LDA predicts that BaSrZrSnO$_6$ (space group F$\bar{4}$3m) has a density of 6.411 g/cm3, a mean nearest-neighbour distance of 2.213 Å, a unit-cell parameter a of 8.193 Å, an average distance between Ba and its 12 nearest neighbours of 2.897 Å and an average distance between Sr and its 12 nearest neighbours of 2.897 Å.

PBEsol gives zinc on the gallium site (Zn$_\text{Ga}$) in Th$_2$Ga (space group I4/mcm) (1 out of 8) a density of states within about 0.4 eV of the Fermi energy of 1.050 states/eV per atom.

LDA predicts that tantalum on the molybdenum site (Ta$_\text{Mo}$) in 2H-molybdenum disulfide (space group P6$_3$/mmc) (1 out of 8) (remark: doubtful: it includes the strain energy of another functional's geometry) has a substitution energy of -0.5 eV.

HSE06 predicts that Mg$_2$SnS$_3$ (space group Immm) has a computed band gap of 1.4 eV.

r²SCAN predicts that a neutral oxygen interstitial (O$_\text{i}$) in paramelaconite (Cu$_4$O$_3$) (28-site supercell) has a density of states within about 0.4 eV of the Fermi energy of 0.254 states/eV per atom, a spin polarisation in the vicinity of the Fermi level of -31.42 % and a maximum local spin moment of 0.580 Bohr magnetons.

In experiments on SnSSe (alloy, P-3m1), the band gap is 1.59 eV (nanostructure, diffuse reflectance). HSE06@PBE gives a sheet of Janus SnSSe (space group P3m1) (1 layer) a computed band gap of 1.6 eV.

PBE0@PBE gives ordered Sn$_{0.5}$Ge$_{0.5}$O$_2$ (space group I4$_1$md) a computed band gap of 3.6 eV.

rev-vdW-DF2 predicts that an isolated sheet of SnGeSb$_4$Te$_8$ (space group P2/m) (2-layer stack) has a mean nearest-neighbour distance of 3.022 Å, an out-of-plane distance between the outermost atoms of 24.85 Å and an average interlayer spacing of 13.83 Å.

r²SCAN predicts that TiZrS$_2$Se$_2$ (space group P$\bar{3}$m1) has a density of states within about 0.4 eV of the Fermi energy of 0.306 states/eV per atom.

PBE+D3(BJ) predicts that an isolated sheet of hafnium ditelluride (space group P$\bar{3}$m1) (1 layer thick) has a cleavage energy E$_{cl}$ of 0.5 J/m^2.

PBE0@PBE predicts that TlInHf$_2$O$_6$ (space group Amm2) has a computed band gap of 4.5 eV.

PBEsol predicts that BaSrNF (space group R3m) has an electron effective mass of 0.67 m0.

r²SCAN predicts that a (110) film of InP (about 8 Å thick) has a computed band gap of 1.6 eV.

LDA predicts that a sheet of Bi2Te3-type In2Te3 (space group R-3m) (1 layer) has a cleavage energy E$_{cl}$ of 0.4 J/m^2.

In the lab, Hf0.5Ti0.5O2 (Pbcn) shows a density of 7.21 g/cm³. PBEsol predicts that ordered Hf$_{0.5}$Ti$_{0.5}$O$_2$ (space group P2/c) has a density of 6.398 g/cm3, a mean nearest-neighbour distance of 1.945 Å, a unit-cell parameter a of 5.459 Å, a cell parameter along the b axis of 5.469 Å, a c lattice constant of 5.728 Å and a β angle of the conventional unit cell of 118.2 deg.

PBE gives Cs$_2$PdBiAs (space group Amm2) (remark: doubtful) a harmonic mean of the directional hole effective masses of 1.123 m0.

PBEsol gives Mg$_2$MnB$_6$ (space group C2/m) a density of states within about 0.2 eV of the Fermi energy of 0.329 states/eV per atom, a spin polarisation in the vicinity of the Fermi level of 1.46 % and a maximum local spin moment of 2.330 Bohr magnetons.

PBEsol predicts that CoNiCu (space group P3m1) has an enthalpy of formation of 0.1 eV/atom.

PBE gives the (110) titanium surface (space group Fm$\bar{3}$m) (film 8.6 angstroms in thickness) a density of states within about 0.2 eV of the Fermi energy of 1.486 states/eV per atom.

PBEsol gives the (11-20) surface of Ga2S3 (space group R-3) (9.3 Å film) (remark: doubtful: it includes the strain energy of another functional's geometry) a surface energy σ of 0.2 J/m^2.

PBEsol gives Mg$_5$Pb (space group P$\bar{6}$2m) a unit-cell parameter a of 5.562 Å, a c lattice constant of 5.242 Å, a density of 3.887 g/cm3, a mean nearest-neighbour distance of 3.186 Å and a smallest interatomic separation of 3.170 Å.

PW91 predicts that ruthenium on the tantalum site (Ru$_\text{Ta}$) in chromium tantalate (space group Cmmm) (1 out of 4) (remark: doubtful) has a total magnetization of the cell of 9 Bohr magnetons and a maximum local spin moment of 2.484 Bohr magnetons.

HSE06 predicts that fluorine on the oxygen site (F$_\text{O}$) (site 2 of 2) in Mg$_2$TiGeO$_6$ (space group R3) (1 out of 24) has a computed maximum gap around the Fermi energy of 3.767 eV, a computed occupied-unoccupied gap of 0.898 eV, a total magnetization of the cell of 1 Bohr magnetons and a maximum local spin moment of 0.619 Bohr magnetons.

PBE predicts that an isolated sheet of paraguanajuatite (bismuth selenide) (2-layer stack) has an electron affinity (EA) of 5.1 eV.